First-principles data

Co4N in Pm-3m, -1% uniaxial strain along [111] / r2SCAN / lattice constant a: 3.702 Å / density: 8.178 g/cm³ / mean distance to the nearest neighbour: 2.002 Å / shortest distance from Co to its first shell of neighbours: 1.851 Å / longest distance from Co to its first shell of neighbours: 2.629 Å / mean transverse strain: 0.388 % [measured: unstrained Co4N (Pm-3m): a = 3.738 Å]
Ta-Nb compound Ta₄Nb₃ in P6/mmm / HSE12 / density of states within about 0.4 eV of the Fermi level: 0.608 states/eV per atom
Be3Cd3SeTe5 in P3m1 / PBEsol / volume: 26.9 Å³ per atom
double perovskite Sr₂AlNbO₆, uniaxial ε_[110] = +1.6%, ε⊥ = 0 / r2SCAN / mean distance to the nearest neighbour: 2.095 Å / shortest distance from Sr to its first shell of neighbours: 2.753 Å / longest distance from Sr to its first shell of neighbours: 2.798 Å
ordered MgTaI₀.₅Br₃.₅ in Cm, at the lattice parameters of Mg₂V₂IBr₇ / LDA / computed band gap: 0.00 eV
Rh2Sn3Pb in Fmm2 / HSE06 / elastic Debye temperature: 263.9 K
AgCuCdSiSe₄ in I4̄, at the lattice parameters of AgCuZnSiSe₄ / PBEsol (remark: without LO-TO splitting) / highest zone-center phonon frequency: 429 cm⁻¹
ordered PbS₀.₂₅Se₀.₅Te₀.₂₅ in R3m, pressure: 4 GPa / PBEsol / lowest optical phonon at the zone centre (negative if imaginary): 44.90 cm⁻¹